Within r2SCANh, MgS (P6$_{3}$mc, #186) is found to have a volume of 23 Å³/atom. In the lab, MgS (Fm-3m) shows a volume of 17.61 Å³/atom (diffraction).

Within DFT-r2SCAN, BaMgS$_{2}$ (P2$_{1}$2$_{1}$2$_{1}$, #19) is found to have a volume of 29 Å³/atom.

AsKTc (P4/nmm, #129) was studied in r2SCAN+rVV10, where its volume equals 23 Å³/atom.

Within DFT-HSE06, monoclinic ScKRb2F6 is found to have a volume of 19 Å³/atom. When it is measured, the volume is 18.17 Å³/atom (150 K, diffraction).

Within r2SCAN+U, CsMnBr4 (C2221) is found to have a volume of 42 Å³/atom.

Within r2SCAN+U, MgMoO$_{4}$ (C2/m, #12) is found to have a volume of 19 Å³/atom.

FeNa$_{4}$O$_{3}$ (Cc, #9) was studied in DFT-r2SCAN, where its volume equals 15 Å³/atom. In the lab, it shows a volume of 14.99 Å³/atom (diffraction).

Eu$_{2}$F$_{3}$I (P6$_{3}$/mmc, #194) was studied in r2SCAN+rVV10, where its volume equals 19 Å³/atom.

Within r2SCAN+rVV10, Br$_{4}$CdMn (R-3m, #166) is found to have a volume of 28 Å³/atom.

Within DFT-PBE, B$_{3}$F$_{11}$Na$_{2}$ (C2, #5) is found to have a volume of 19 Å³/atom.

Within DFT-PBE, Ta3MnFe2 (P-3m1) is found to have a volume of 14 Å³/atom.

Pb$_{2}$Pd$_{3}$S$_{2}$ (I2$_{1}$3, #199) was studied in DFT-r2SCAN, where its volume equals 21 Å³/atom.